Formula  Space group  Case  observed  Method  Average volume per atom [Å³ per atom]
CuPrSi  P63/mmc, no. 194  -  volume 20.35 Å³/atom (diffraction)  r2SCAN meta-GGA  20.7
L12 scandium trialuminide  Pm-3m, no. 221  -  -  r²SCAN+rVV10  17.0
strontium amide  I41/amd, no. 141  -  volume 11.58 Å³/atom (diffraction)  r2SCAN meta-GGA  11.8
lanthanum bismuthide  Fm-3m, no. 225  -  -  DFT (PBEsol)  35.2
Cs3NO4  Pmmn, no. 59  -  -  DFT (PBE)  21.4
ZrAcN2  P4/nmm, no. 129  -  -  r2SCAN meta-GGA  17.5
Eu2NF2  P4/nmm, no. 129  -  -  r2SCAN meta-GGA  14.9
nickel trialuminide  Pnma, no. 62  -  -  r2SCAN meta-GGA  14.2
LaPtIn  P-62m  -  -  r²SCAN+rVV10  23.6
potassium tetrafluoropalladate(II)  P4/mmm, no. 123  no spin  -  r²SCAN+rVV10  17.6
BaCsAs  P4/nmm, no. 129  -  -  r²SCAN+rVV10  44.3
Hf2AsTe2  R3m, no. 160  -  -  r²SCAN+rVV10  26.4
pyrite-type nickel diphosphide  -  no spin  NiP2 (C2/c): volume 14.59 Å³/atom (diffraction)  r2SCAN meta-GGA  13.4
CdPd5P  P4/mmm, no. 123  -  -  r2SCAN meta-GGA  15.5
WTiB4  P6/mmm, no. 191  -  -  r2SCAN meta-GGA  8.6
K2Be3S4  P-4m2  -  -  r2SCAN meta-GGA  18.2
Ga5IrTi3H  P-6, no. 174  no spin  -  r2SCAN meta-GGA  14.2
ScNi3Os3P4  P-6  -  -  DFT (PBEsol)  12.8
tin telluride  Pnma, no. 62  -  SnTe (Fm-3m): volume 31.45 Å³/atom (diffraction)  r²SCAN+rVV10  32.2
Zr2Cu3Al10  P4/mmm  -  -  r2SCAN meta-GGA  15.8
Al2Ti5N3  R-3m  -  -  r2SCAN meta-GGA  12.3
alpha-Zn2BaAs2  Pnma, no. 62  -  volume 23.19 Å³/atom (diffraction)  r2SCAN meta-GGA  23.2
rhombohedral lanthanum oxyfluoride  -  -  volume 15.96 Å³/atom (diffraction)  r²SCAN+rVV10  16.4
In3Zr  I4/mmm, no. 139  -  -  r²SCAN+rVV10  22.0